Simulation summary

* Ca$_8$Rh (Fm$\bar{3}$m): HSE06 hybrid DFT calculated E$_g$ 0.00 eV
* Hf4WSe6Te4 (P3m1): rev-vdW-DF2 mean density of states in a window of roughly ±0.4 eV centred on E$_F$ 0.323 states/eV per atom
* ramsdellite TiO$_2$, -1% (100) biaxial strain: HSE06 hybrid DFT atomic volume 11.2 Å^3/atom [experimental value: unstrained TiO2 (Pnma): volume 11.43 Å³/atom (diffraction)]
* La$_2$Co$_2$Si (R$\bar{3}$m): OFR2 calculated E$_g$ 0.00 eV
* Zr$_4$PtCu (I422): EAM (force field) K$_0$ 120 GPa
* In$_2$Ga$_2$PSb$_3$ (P3m1): r2SCAN meta-GGA lattice parameter a 4.361 angstrom, unit-cell parameter c 14.46 angstrom, crystal density 5.334 g cm⁻³, mean nearest-neighbour distance 2.652 angstrom, shortest Ga–neighbor distance in the first coordination shell 2.596 angstrom, largest Ga–ligand distance in the first coordination shell 2.680 angstrom
* Sb$_4$Te$_3$ (R$\bar{3}$m), uniaxial strain ∥ [11$\bar{2}$0]: -4.5%, transverse dimensions constant: N12 strain energy E$_s$ 15.20 meV/atom, uniaxial stress (tension positive) -3.433 GPa
* Ti2NbVO8 (P2/m), +1% biaxial strain in the (001) plane: MACE-MPA-0 (machine-learned potential) atomic volume 11.4 Å^3/atom
* Co2NiCu (P21/m), +3% uniaxial strain along [100], other dimensions held: HSE06 hybrid DFT calculated E$_g$ 0.00 eV
* LaNi$_2$TaO$_6$ (R3): DFT (PBEsol) lowest ω$_{opt}$(Γ) (< 0 if imaginary) 113.0 cm⁻¹
* WReS2Te2 (Cm), at 2 GPa: r²SCAN+D3(BJ)-ATM mean density of states in a window of roughly ±0.4 eV centred on E$_F$ 0.183 states/eV per atom
* Pb$_2$FeTaO$_6$ (Pmm2): PBEsol+DMFT (remark: not the ground state) max. long-lived d moment (PM state) 4.674 μB, largest instantaneous d-shell magnetic moment 4.704 μB
* HfTi$_2$S$_4$Se$_2$ (P$\bar{3}$m1): HSEsol calculated minimum direct energy gap 0.763 eV
* α-BaCu$_2$Se$_2$, -1.5% (001) biaxial strain: HSE06 hybrid DFT calculated E$_g$ 1.75 eV [experimental value: unstrained BaCu2Se2 (Pnma): band gap 1.63 eV (diffuse reflectance)]
* ScCu$_3$AlO$_6$ (R3m): r2SCAN meta-GGA (remark: doubtful: it includes the strain energy of another functional's geometry) formation energy -1.91 eV per atom
* BaSrCrSnO$_6$ (F$\bar{4}$3m), (001) biaxial strain, ε$_∥$ = +3%, ε$_⊥$ = 0: DFT (PBEsol) mean density of states in a window of roughly ±0.2 eV centred on E$_F$ 0.494 states/eV per atom, spin polarization P close to the Fermi level 100 %, maximum site-projected spin moment 1.949 μB, strain energy E$_s$ 24.45 meV/atom, mean in-plane stress (negative in compression) 9.929 GPa